Simulation summary

Calculations on K3CrF7 (space group No. 127) with SevenNet-l3i5 (machine-learned potential) yield a mean atomic volume of 17 Å3/atom.
With DFT-PBE, we obtain for TiNbO4 (space group No. 65) (+3% uniaxial strain along [001]) a maximum first-shell bond length around oxygen of 2.048 angstrom and an average transverse strain of -0.972 %.
Calculations on Co3Pt2Ni3 (space group P-4m2) (+2% biaxial strain in the (001) plane) with CHGNet 0.3.0 (machine-learned potential) yield an energy relative to the unstrained structure of 3.011 meV atom⁻¹ and a mean biaxial stress (tension positive) of 1.896 GPa.
With DFT-PBEsol, we obtain for TaWMo4P6 (space group No. 25) a unit-cell parameter a of 3.216 angstrom, a lattice constant b of 9.613 angstrom, a c-axis lattice parameter of 5.580 angstrom, a density of 8.994 g/cm^3, a mean nearest-neighbor separation of 2.443 angstrom and a minimum first-shell distance around P of 2.435 angstrom.
Calculations on orthorhombic yttrium chromite with DFT-PBE (remark: not the ground state; without LO-TO splitting) yield a top zone-centre optical mode of 625 cm^-1.
With rVV10, we obtain for CoSBr (space group No. 59) a N(E) within ~0.2 eV of E_F of 0.281 states/eV per atom, a spin polarization P close to the Fermi level of 17.46 % and a highest spin moment of any atom of 0.091 μB.
Calculations on B1 lanthanum arsenide (-1% biaxial strain in the (001) plane) with DFT-PBE (remark: doubtful) yield a N(E) within ~0.2 eV of E_F of 0.107 states/eV per atom.
Calculations on ordered AlAs0.5Sb0.5 (space group No. 123) with DFT (LDA) yield a calculated bandgap of 0.0 eV.
With DFT-PBE, we obtain for Mg2CdSbCl3 (space group No. 123) an elastic modulus C44 of 19.82 GPa.
With PET-OMat-S (machine-learned potential), we obtain for HfNb3Mo2C3 (space group No. 156) a bulk modulus B_0 of 210 GPa.
Calculations on Ge11C (space group No. 156) (+1.6% biaxial strain in the (0001) plane) with SCAN yield a N(E) within ~0.4 eV of E_F of 0.080 states/eV per atom.
Calculations on ZrGeSi2O8 (space group No. 6) with DFT-PBEsol yield a density of 5.114 g/cm^3, a mean nearest-neighbor separation of 1.839 angstrom, a unit-cell parameter a of 4.391 angstrom, a lattice constant b of 2.870 angstrom, a c-axis lattice parameter of 8.968 angstrom and a conventional-cell β of 90.01 °.
With DFT-PBE, we obtain for SrPt2As2 (space group No. 129) (+0.75% uniaxial strain along [100]) an energy relative to the unstrained structure of 0.191 meV atom⁻¹ and a σ_uniaxial (tensile > 0) of 0.470 GPa.
With DFT-r2SCAN, we obtain for a sheet of Bi3SbTe6 (+3.2% biaxial strain in its plane) an energy relative to the unstrained structure of 14.79 meV atom⁻¹ and a mean in-plane 2D stress (positive = tensile) of 2.100 N/m.
Calculations on PbRu3O8 (space group No. 65) with GFN1-xTB (tight binding) yield a mean atomic volume of 12 Å3/atom.
With PET-OMat-S (machine-learned potential), we obtain for IrCoNiPdSi8 (space group No. 160) a bulk modulus B_0 of 151 GPa.
With HSE06@PBE, we obtain for magnesium telluride (space group No. 194) (at 8 GPa) a calculated bandgap of 1.4 eV. Measurements on MgTe (F-43m) at ambient pressure find a band gap of 3.5 eV (quoted in the Experimental column of Table 1).
With DFT-PBE, we obtain for hcp Fe (space group P63/mmc) (remark: without LO-TO splitting) a top zone-centre optical mode of 325 cm^-1.
With PET-OMat-S (machine-learned potential), we obtain for half-Heusler MgCuSn a mean atomic volume of 20 Å3/atom. In experiments on MgCuSn (F-43m), the volume is 20.09 Å³/atom (diffraction).
Calculations on NaLiTaVO6 (space group No. 146) (-2.4% biaxial strain in the (11-20) plane) with DFT-PBE yield a calculated bandgap of 2.1 eV.
Calculations on Pb2ZrTiO6 (space group Pmm2) with DFT-PBE yield a lowest ω_opt(Γ) (< 0 if imaginary) of 45.21 cm^-1, a one-third of the trace of the high-frequency dielectric tensor of 6.146 and a zero-frequency electronic refractive index (directional average) of 2.479. Measurements on PbZr0.5Ti0.5O3 (alloy, P4mm) find a refractive index of 2.54 (film, ellipsometry at 633 nm). Measurements on PbZr0.5Ti0.5O3 (perovskite, P4mm) find an electronic permittivity of 5.64 (film, spectroscopic ellipsometry).
Calculations on β-gallium(III) oxide with DFT-r2SCAN (remark: doubtful: it includes the strain energy of another functional's geometry) yield a relative total energy (R-3c phase taken as zero) of -11.65 meV atom⁻¹.
Calculations on Pb6OTe5 (space group No. 12) (-2.4% biaxial strain in the (001) plane) with DFT-PBE yield a unit-cell parameter a of 22.94 angstrom, a lattice constant b of 4.445 angstrom, a c-axis lattice parameter of 7.963 angstrom, a density of 8.203 g/cm^3, a mean nearest-neighbor separation of 2.941 angstrom and a minimum first-shell distance around O of 2.359 angstrom.
With DFT-r2SCAN, we obtain for CaMn2Sb2 (space group P-3m1) a highest spin moment of any atom of 4.230 μB. Measurements on it find an ordered moment of 3.46 μB (for Mn, neutron diffraction).
With MACE-MPA-0 (machine-learned potential), we obtain for Pd6GeSi2 (space group No. 174) (-1.5% biaxial strain in the (0001) plane) a mean atomic volume of 15 Å3/atom.
With SevenNet-0 (machine-learned potential), we obtain for W3VGeSi7 (space group Imm2) a mean atomic volume of 14 Å3/atom.
Calculations on Li2PNO2 (space group Cmc21) (+2% biaxial strain in the (010) plane) with DFT-PBEsol yield a mean atomic volume of 10 Å3/atom.
With DFT-PBE, we obtain for LaIr3Si2 (space group No. 191) (-2% biaxial strain in the (0001) plane) (remark: doubtful) a N(E) within ~0.2 eV of E_F of 0.351 states/eV per atom.
With PET-MAD-S 1.6 (machine-learned potential), we obtain for RbSn2P3O12 (space group R-3) (+1.6% uniaxial strain along [0001]) an energy relative to the unstrained structure of 1.462 meV atom⁻¹ and a σ_uniaxial (tensile > 0) of 2.193 GPa.
Calculations on ScCd (space group No. 221) (on the lattice of AuCd) with DFT-r2SCAN (remark: without LO-TO splitting) yield a top zone-centre optical mode of 224 cm^-1.
Calculations on 1T-Li2MnO2 (+0.5% uniaxial strain along [0001]) with DFT (LDA) yield a total magnetic moment per atom of 1.0 μB/atom.
With LAK, we obtain for Pb4As (space group No. 139) a calculated bandgap of 0.0 eV.